Calculations on FeMgGe₂(0 0 1) (Pbam, #55) with r²SCAN yield a surface energy of 0.87 J/m^2.

Calculations on Ga₂₄Ru₈Ba₇ (P4/mmm, #123) with r²SCAN yield a crystallographic density Dx of 6.39 g/cm3, an energy relative to the most stable decomposition products of 25 meV per atom, an atomisation energy per atom of 3.90 eV atom⁻¹ and a total DOS at the Fermi energy of 0.50 per eV per atom.

Calculations on AgTa2O6 (Pbcn) with r²SCAN yield a ΔEf of -2.40 eV atom⁻¹.

Calculations on Pd₁₅Ni₆Tc₂₃ (Pm, #6) with r²SCAN yield a bulk modulus B of 254 GPa.

Calculations on CuCsSiTe₂S (C222₁, #20) with r²SCAN+rVV10 yield a shear modulus G of 9 GPa and a Young's modulus of 23 GPa.

Calculations on Al₂₀GaV₂ (Fd3̄m, #227) (compare: mixture) with PBEsol against the same mixture yield a PBEsol energy relative to the mixture of competing phases of 10 meV per atom.

Calculations on Na on Ca's site in Ca4CdO5 (C2/m) with r²SCAN, against HSE06's band edges yield a dopant acceptor level above the VBM of 0.79 eV and a deepest defect level measured from the nearest band edge of 0.79 eV.

Calculations on CuRhMg₂Sb₂ (P4̄m2, #115) with r²SCAN+rVV10 yield a magnetic moment of 0.00 μ_B/atom.

With vdW-DF-cx, we obtain for ScPo₂ (P3̄m1, #164) a calculated electronic band gap of 0.00 eV.

Calculations on NaSbO₃ (Fd3̄m, #227) with r²SCAN yield a magnetic moment of 0.00 μ_B/atom.

With r²SCAN (on a learned potential's structures, which DFT didn't relax again where its forces were small, with any size correction from that potential's own relaxations), we obtain for Lu2Mo3O12 (P-421m) (remark: here with no correction for the supercell's size) an Em (Cu_i, lowest-barrier path) of 0.69 eV.

With r²SCAN, we obtain for Ca₂Sr₄Ba₂CsH₅S₆ (I4/mmm, #139) a ΔEf of -1.68 eV atom⁻¹.

With r²SCAN, we obtain for TiGaCsGeO₆ (C2, #5) a magnetic moment of 0.00 μ_B/atom.

With G₀W₀@r²SCAN (with r²SCAN's spin-orbit coupling added), we obtain for WNbY₅O₁₂ (C2, #5) a calculated lowest direct energy gap at the G0W0 level including spin–orbit interaction of 3.00 eV and a calculated Eg,dir − Eg (G0W0+SOC) of 0.13 eV.

Calculations on AuReTa₂(0 0 1) (P4/nmm, #129) (slab: large) with r²SCAN yield a H adsorption energy (r2SCAN) of -0.16 eV.

With r²SCAN+rVV10, we obtain for CuRb₂As (Cmcm, #63) a crystallographic density Dx of 4.25 g/cm3, an energy relative to the most stable decomposition products of -25 meV per atom and an atomisation energy per atom of 2.63 eV atom⁻¹.

With r²SCAN+rVV10, we obtain for NbLi₃S₄ (I4̄2m, #121) a ΔEf of -1.31 eV atom⁻¹.

Calculations on Sc₂Ni₇O₁₀ (P1̄, #2) with r²SCAN+U yield a site magnetic moment (max.) of 1.68 μB, a magnetic polarization J of 0.00 T and an energy change from FM to the most stable non-FM ordering of -70 meV per magnetic atom.

Calculations on ReCo3Ni2 (P-62m) with r²SCAN yield a shear modulus G of 109 GPa and a Young's modulus of 287 GPa.

Calculations on Sn₂Cu₃Si₃P₆ (I4̄3m, #217) with r²SCAN+rVV10 yield an average volume per atom of 17.8 Å³ per atom.

Calculations on MoSc₁₁Bi₄S₂₄ (Pm, #6) with r²SCAN yield a crystallographic density Dx of 4.37 g/cm3, an energy relative to the most stable decomposition products of 73 meV per atom and an atomisation energy per atom of 4.84 eV atom⁻¹.

Calculations on Ac₄TeSeS₄ (P2/m, #10) (gap: HSE06, wavelength: 589, thickness: 500) with r²SCAN with spin-orbit coupling, by independent particles and with the shift to HSE06's gap yield a spread in the absorption edge across light polarizations with SOC of 0.02 eV, an optical absorption coefficient at 589 nm including spin-orbit coupling of 0 per μm, an upper limit of solar power conversion efficiency (PCE) for a 500 nm film with SOC included of 1.5 %, an IPA optical dielectric constant including spin-orbit interaction of 5.77 and an Abbe number including spin–orbit coupling of 13.7.

Calculations on MoTiZnBi₂O₉ (Cm, #8) with r²SCAN+rVV10 yield a ΔEf of -2.00 eV atom⁻¹.

Calculations on TaVO2F6 (Amm2) with r²SCAN+rVV10 yield a magnetic moment of 0.00 μ_B/atom.

With r²SCAN, we obtain for Cu₈As₁₅TeO₄₈ (C2, #5) a crystallographic density Dx of 5.75 g/cm3, an energy relative to the most stable decomposition products of 7 meV per atom, an atomisation energy per atom of 4.10 eV atom⁻¹ and a total DOS at the Fermi energy of 0.16 per eV per atom.

With r²SCAN+rVV10, we obtain for TlLiBr₄ (P2₁/c, #14) a crystallographic density Dx of 4.98 g/cm3, an energy relative to the most stable decomposition products of 19 meV per atom and an atomisation energy per atom of 2.59 eV atom⁻¹.

Calculations on NbAgO₃ (P2₁/c, #14) with r²SCAN yield a ΔEf of -2.07 eV atom⁻¹.

Calculations on Ir₂MgCa₄ICl (I4/mcm, #140) with r²SCAN yield a crystallographic density Dx of 5.27 g/cm3, an energy relative to the most stable decomposition products of 45 meV per atom, an atomisation energy per atom of 3.97 eV atom⁻¹ and a total DOS at the Fermi energy of 0.24 per eV per atom.

With G0W0 with the Bethe-Salpeter equation (from r²SCAN), we obtain for NaCl-type SrO a G0W0-BSE energy of the first direct exciton of 5.27 eV and a calculated electron–hole binding energy counted in the optical gap E_opt of 0.48 eV.

With r²SCAN, we obtain for ZrRe12Tc12Ge4 (I-43m) an average volume per atom of 15.0 Å³ per atom.

Calculations on wurtz-kesterite SnZnLi₂S₄ with r²SCAN yield a shear modulus G of 20 GPa and a Young's modulus of 52 GPa.

With r²SCAN, we obtain for SnTe (Pnma, #62) an average volume per atom of 33.0 Å³ per atom. In the lab, SnTe (Fm-3m) shows a volume of 31.11 Å³/atom (diffraction).